1. orthorhombic SiO2 (space group No. 33): non-SCC DFTB (tight binding) atomic volume 13.9 Å3/atom; vs measured: SiO2 (P3221): volume = 12.56 Å³/atom (diffraction)
2. tetragonal Li2PdI6 (space group No. 139): GGA-PBE atomic volume 36.5 Å3/atom
3. orthorhombic ordered Hf0.5Ti0.5NbN2 (space group No. 25): PET-MAD-S 1.6 (machine-learned potential) atomic volume 10.6 Å3/atom
4. cubic perovskite LaAlO3, at 6 GPa: PBEsol+D3 atomic volume 10.4 Å3/atom; vs measured: LaAlO3 (Pm-3m) at ambient pressure: volume = 11.08 Å³/atom (diffraction)